Within LDA, rock-salt ZrN is found to have a bulk modulus of 283 GPa. As measured, it has a bulk modulus of 249 GPa (cubic rocksalt).
Within r²SCAN+rVV10, the Fe₃CoPdNi (010) surface [No. 38] (7.1 Å thick film) is found to have an electronic density of states near the Fermi level (within about 0.2 eV) of 0.828 states/eV per atom, a degree of spin polarisation around EF of -65.72 % and a maximum site-projected spin moment of 3.139 Bohr magnetons.
A V_{Ti}⁰ center in TiTaAl₆ [No. 123] (pure-element reservoirs, 32-atom supercell) was studied in GGA-PBE, where its E_form equals 2.59 eV.
Within PBE0@PBE, HP3-SiS₂ is found to have a calculated smallest direct gap of 4.558 eV.
A V_{O}⁰ center (site 1 of 4) in LuScSi₂O₇ [No. 5] (pure-element reservoirs, 33-atom supercell) was studied in GGA-PBEsol, where its E_form equals 6.05 eV.
Within optB88-vdW, the monoclinic NaNiO₂ (100) surface (10.1 Å thick film) is found to have a maximum site-projected spin moment of 0.744 Bohr magnetons.
A two-dimensional (2D) nanosheet of HfTe₂ [No. 164] (3-layer) was studied in LDA, where its electronic density of states near the Fermi level (within about 0.2 eV) equals 0.294 states/eV per atom.
A Ga_{Zn} center (site 2 of 2) in MgZnO₂ [No. 156] (12.5% Ga substitution) was studied in GGA-PBEsol, where its calculated maximum gap around the Fermi energy equals 1.424 eV and its calculated E_gap (HOMO-LUMO) equals 0.000 eV. As measured, Mg0.5Zn0.5O (alloy) has a band gap of 4.5 eV (film).
Within Stillinger-Weber (force field), Cd₂HgS₂Te [No. 156] (remark: without LO-TO splitting) is found to have a highest phonon wavenumber at q = 0 (without LO–TO splitting) of 364 cm^-1.
Cu₈O₂SeS [No. 216] was studied in r²SCAN+D4, where its mean atomic volume equals 16.4 Å3/atom.
Within AM05, a V_{Si}⁰ center (5-fold site) in BaMg₂Zn₂Si₃ [No. 115] (32-atom supercell) is found to have an electronic density of states near the Fermi level (within about 0.4 eV) of 0.212 states/eV per atom.
Within PBEsol0, C substituting for N in AlN [F-43m] (1 in 27) is found to have a calculated maximum gap around the Fermi energy of 3.362 eV, a calculated E_gap (HOMO-LUMO) of 0.000 eV, a total spin moment per cell of 1 Bohr magnetons and a maximum site-projected spin moment of 0.386 Bohr magnetons. In experiments on undoped AlN (zincblende, F-43m), the band gap is 5.34 eV.
Within MACE-MPA-0 (machine-learned potential), the anatase-type ZrO₂ (001) surface (13.5 Å thick film) is found to have a surface formation energy of 1.08 J m-2. Experimentally, ZrO2 (amorphous) has a mean surface energy of 0.7 J/m² (surface enthalpy, derived from calorimetric data).
Within optB88-vdW, TiCo [Pm-3m] is found to have an electronic density of states near the Fermi level (within about 0.2 eV) of 1.194 states/eV per atom, a Fermi-surface average of vF of 3.174 10⁵ m/s and a maximum site-projected spin moment of 0.606 Bohr magnetons.
The (11-20) surface of Ca2N [R-3m] (3.6 Å film) was studied in GGA-PBE, where its surface formation energy equals 0.60 J m-2.
Within HSE06, Zn₂HfO₄ [No. 227] is found to have a calculated maximum gap around the Fermi energy of 4.220 eV and a calculated E_gap (HOMO-LUMO) of 4.220 eV.
Ti₃Co₃Ge₂Si [No. 189] was studied in MACE-MPA-0 (machine-learned potential), where its polycrystalline shear modulus in the Voigt-Reuss-Hill approximation equals 71.06 GPa, its polycrystalline Young's modulus (Hill) equals 188.6 GPa, its C11 equals 256.6 GPa, its C12 equals 119.0 GPa, its C13 equals 162.7 GPa and its C33 equals 236.4 GPa.
Li₂TaNbO₆ [No. 148] was studied in MS2 (remark: doubtful: it includes the strain energy of another functional's geometry), where its formation energy per atom equals -2.68 eV atom⁻¹.
Within r²SCAN+SOC, the VTaC₂ (110) surface [No. 123] (4.3 Å thick film) is found to have a surface formation energy of 1.69 J m-2.
the Ga₅As₄Sb (112̄0) surface [No. 160] (8.3 Å thick film) was studied in PET-MAD-S 1.6+D3(BJ) (machine-learned potential), where its surface formation energy equals 0.76 J m-2.
Within r²SCAN, a Zn_{Ga} center in GaSb (1 out of 16) is found to have a calculated maximum gap around the Fermi energy of 0.454 eV and a calculated E_gap (HOMO-LUMO) of 0.000 eV. Experimentally, undoped GaSb (zinc blende, F-43m) has a band gap of 0.72 eV (300 K, optical absorption).
the covellite CuS (0001) surface [No. 194] (13.7 Å thick film) was studied in BLYP, where its work function equals 3.46 eV.
the alpha-quartz SiO₂ (0001) surface [No. 154] (9.1 Å thick film) was studied in WC (remark: doubtful: it includes the strain energy of another functional's geometry), where its surface formation energy equals 2.34 J m-2. Experimentally, SiO2 (quartz, P3121) has a mean surface energy of 0.78 J/m² (powder).
The (001) surface of Zr2Ag [I4/mmm] (11.9 Å film) was studied in GGA-PBE (remark: doubtful: it includes the strain energy of another functional's geometry), where its surface formation energy equals 2.25 J m-2.
A Cl_{O} center in rutile VO₂ [No. 136] (1 out of 16) was studied in PBE+rVV10L, where its electronic density of states near the Fermi level (within about 0.4 eV) equals 0.501 states/eV per atom, its degree of spin polarisation around EF equals 65.02 %, its total spin moment per cell equals 7.031 Bohr magnetons and its maximum site-projected spin moment equals 1.246 Bohr magnetons.
the 4H-Ge (0001) surface (slab thickness 13.1 Å, H-passivated) was studied in GGA-PBE, where its VBM depth below vacuum equals 4.31 eV.
Within LDA, the TiCoBi (110) surface [No. 216] (10.5 Å thick film) is found to have an electron affinity χ of 4.25 eV.
Within GGA-PBEsol, the B2 NiAl (110) surface [No. 221] (6.1 Å thick film) is found to have a work function of 4.81 eV. When the (110) surface of NiAl (Pm-3m) is measured, the work function is 4.8 eV (single crystal, (110) face).
The (010) surface of ZnWO4 [P2/c] (17.5 Å film) was studied in vdW-DF-cx, where its surface formation energy equals 0.66 J m-2.
Within LDA, a Sb_{As} center (9-fold site) in Cu₂MnNiAs₂ [No. 11] (25% Sb substitution) is found to have an electronic density of states near the Fermi level (within about 0.4 eV) of 0.569 states/eV per atom, a degree of spin polarisation around EF of -11.70 %, a total spin moment per cell of 6.639 Bohr magnetons and a maximum site-projected spin moment of 3.198 Bohr magnetons.
Within LDA, AgInS₂ [No. 12] is found to have a mean atomic volume of 18.7 Å3/atom. Experimentally, AgInS2 (R-3m) has a volume of 19.76 Å³/atom (diffraction).
Ni₃IrSi₄ [No. 6] was studied in GGA-PBE, where its electronic density of states near the Fermi level (within about 0.4 eV) equals 0.298 states/eV per atom.